When MoTi [Cmmm] is calculated with PET-OMat-S (machine-learned potential), the volume per atom is 16 Å3/atom. We ran PET-OMAD-S+D3(BJ) (machine-learned potential) on rhombohedral Bi2Se3 and found that its volume per atom is 27 Å3/atom. When it is measured, the volume is 28.38 Å³/atom (diffraction). We ran DFT (LDA) on rock salt NTh [Fm-3m] and found that its volume per atom is 17 Å3/atom. As measured, it has a volume of 17.01 Å³/atom (diffraction). We ran MACE-MPA-0+D3(BJ) (machine-learned potential) on BiSbSe3 [R3m] and found that its volume per atom is 27 Å3/atom. We ran DFT (LDA) on cubic Br6Rb2Sn and found that its volume per atom is 31 Å3/atom. When Cd4HgTe5 [I-4] is calculated with Stillinger-Weber (force field), the volume per atom is 34 Å3/atom. We ran DFT-PBE on C3Ta2V [P-3m1] and found that its volume per atom is 11 Å3/atom. We ran DFT-r2SCAN on BaH3NO6Sr [P-6] and found that its volume per atom is 12 Å3/atom. We ran DFT-PBEsol on Cl3RbZn [P63/mmc] and found that its volume per atom is 25 Å3/atom. We ran PET-MAD-S 1.6 (machine-learned potential) on B2C2La [P4/mbm] and found that its volume per atom is 12 Å3/atom. Measurements on it find a volume of 11.55 Å³/atom (diffraction). We ran SevenNet-0+D3(BJ) (machine-learned potential) on AlO3Sc [R3c] and found that its volume per atom is 10 Å3/atom. In experiments on AlO3Sc (Pnma), the volume is 9.30 Å³/atom (293 K, diffraction). We ran GFN1-xTB (tight binding) on C3GeSi4 [P3m1] and found that its volume per atom is 14 Å3/atom.